Simulation summary

[revTPSS] trigonal GeSiC (space group P3m1): DOS within ~0.2 eV of E_F = 0.184 states/eV per atom
[PBE] fcc nickel: magnetic moment = 0.67 Bohr magnetons per atom; vs measured: saturation moment per atom 0.6 μB (bulk value)
[HSE06@PBE] orthorhombic WMoO₆ (space group Pmm2), under uniaxial strain of +3% in the [100] direction, other dimensions fixed: calculated energy gap = 1.77 eV
[rev-vdW-DF2] trigonal Ge₂SbBiTe₅ (space group P3m1): cell volume per atom = 30.6 Å³/atom
[r²SCAN] Ti3Mo3Al2C4 (space group P3m1), at 10 GPa: dilatation ΔV/V = -4.360 %
[r²SCAN] β-yttrium pyrosilicate: a-axis lattice constant = 6.883 Å, unit-cell edge length b = 8.993 Å, length of lattice vector c = 4.736 Å, crystallographic density D_x = 4.004 g/cm³, average nearest-neighbour interatomic distance = 1.741 Å, ∠(a, c) of the conventional cell = 101.8 deg; vs measured: a = 6.875, b = 8.97, c = 4.721 Å (powder diffraction, on the paper's own axes), density 4.02 g/cm³ (β, theoretical (X-ray) density)
[PET-OMat-S (machine-learned potential)] wurtzite SiGe, biaxially strained by +1% in the (0001) plane (remark: without LO-TO splitting): highest optical phonon frequency at Γ = 390 cm⁻¹; vs measured: Si0.5Ge0.5 (diamond-type random alloy, Fd-3m): highest zone-centre phonon 490 cm⁻¹ (film, 300 K, Raman scattering)
[r²SCAN] tetragonal Sr₂TiSnO₆ (space group P4/mmm), at a pressure of 2 GPa: dilatation ΔV/V = -1.099 %
[PBE] orthorhombic ZrV₃N₄ (space group Cmmm) (remark: not the ground state; doubtful): crystallographic density D_x = 6.428 g/cm³, average nearest-neighbour interatomic distance = 2.098 Å, a-axis lattice constant = 5.997 Å, unit-cell edge length b = 8.553 Å, length of lattice vector c = 3.023 Å, average V-site bond length (6 nearest neighbors) = 2.111 Å
[MACE-MPA-0 (machine-learned potential)] TaNb2N3 (space group Cm): formation energy per atom = -1.09 eV/atom
[r²SCAN] ThPt2Ge2 (space group P4/nmm), -1% biaxial strain in the (001) plane: perpendicular strain ε_⊥ along the (001) normal = 1.280 %
[r²SCAN] corundum-type chromium(III) oxide (remark: doubtful): hole effective mass m_h* harmonically averaged over directions = 3.010 mₑ
[PBE] SnSi9 (space group R3m): bulk modulus K = 79 GPa
[PBE] tetragonal Pt₂ZnAg (space group P4/mmm): C33 = 215.2 GPa, C44 = 89.54 GPa
[PBE] WSSe, freestanding sheet, +0.75% in-plane biaxial strain: calculated energy gap = 1.49 eV
[PBEsol] theta-aluminum oxide, uniaxially strained by +1.2% along [001]: energy relative to the unstrained structure = 1.083 meV/atom, tension-positive uniaxial stress = 3.236 GPa
[PBE] trigonal CoZnTe₂ (space group P3m1), biaxially strained by -1.5% in the (112̄0) plane: a-axis lattice constant = 4.189 Å, length of lattice vector c = 6.902 Å, crystallographic density D_x = 5.926 g/cm³, average nearest-neighbour interatomic distance = 2.557 Å, shortest Zn–X distance (X in the first shell) = 2.627 Å, longest Zn bond length in the first coordination shell = 2.653 Å
[WC] TiCoCu2 (space group Pmmm), +0.75% uniaxial strain along [100]: DOS within ~0.2 eV of E_F = 0.644 states/eV per atom, avg. Fermi velocity v_F = 3.067 10⁵ m/s, spin polarization ratio near the Fermi energy = -20.94 %, largest on-site spin moment = 0.577 μB
[PBEsol] TiSiO4 (space group P2), -1.5% biaxial strain in the (100) plane: longest O bond length in the first coordination shell = 1.813 Å, perpendicular strain ε_⊥ along the (100) normal = -0.100 %
[AM05] orthorhombic BTO: calculated direct band gap = 2.494 eV; vs measured: BaTiO3 (tetragonal, P4mm): smallest direct gap 3.05 eV (single crystal, 298 K, from k^2 extrapolation, optical absorption edge)
[rev-vdW-DF2] GeBiSbS4, sheet, +4% uniaxial strain in its plane, at right angles to a shortest lattice vector, other dimensions held (remark: doubtful): vacuum work function = 6.34 eV
[PBEsol] orthorhombic Si₄GeSn₃ (space group Cmm2), biaxially strained by +1.6% in the (001) plane: DOS within ~0.2 eV of E_F = 0.034 states/eV per atom, energy relative to the unstrained structure = 4.063 meV/atom, half-trace of the in-plane stress tensor (compression negative) = 1.655 GPa
[PET-MAD-S 1.6 (machine-learned potential)] rhombohedral magnesium germanium nitride (space group R3m) (remark: without LO-TO splitting): highest optical phonon frequency at Γ = 854 cm⁻¹
[MACE-MPA-0 (machine-learned potential)] orthorhombic La₃FeAl₂O₉ (space group Cmmm), +4.5% equibiaxial strain in (001), other strain components zero: energy relative to the unstrained structure = 53.12 meV/atom, half-trace of the in-plane stress tensor (compression negative) = 14.86 GPa
[HSE06] tetragonal ScHf₂TaO₈ (space group I4̄), biaxially strained by +1% in the (001) plane: calculated energy gap = 5.25 eV
[PBEsol] B2Te5 (space group I4/m): cell volume per atom = 25.4 Å³/atom
[SCAN] WMoTe4 (space group P-6m2), +3% biaxial strain in the (0001) plane, other dimensions held: hole effective mass m_h* harmonically averaged over directions = 1.169 mₑ
[MACE-MPA-0 (machine-learned potential)] Sc5C3N (space group P63mc), at 3 GPa: cell volume per atom = 14.8 Å³/atom
[PBEsol] wurtzite MgTe (space group P63mc), -1% biaxial strain in the (11-20) plane: static dielectric constant = 7.9; vs measured: unstrained MgTe (β, wurtzite, P63mc): static permittivity 6.1
[LDA] 3C-elemental silver: DOS within ~0.2 eV of E_F = 0.256 states/eV per atom, avg. Fermi velocity v_F = 14.46 10⁵ m/s
[optB88-vdW] wurtzite boron nitride: isotropic shear modulus μ (Hill approximation) = 385.1 GPa, polycrystalline Young's modulus (Hill) = 860.6 GPa, C11 = 931.3 GPa, C12 = 130.8 GPa, C13 = 58.23 GPa; vs measured: BN (cubic (c-BN), F-43m): shear modulus 405 GPa; BN (phase not stated): Young's modulus 82.7 GPa (ceramic, 294 K, 0 to 5% porosity)
[SCAN] VOF3 (space group P41): calculated energy gap = 3.38 eV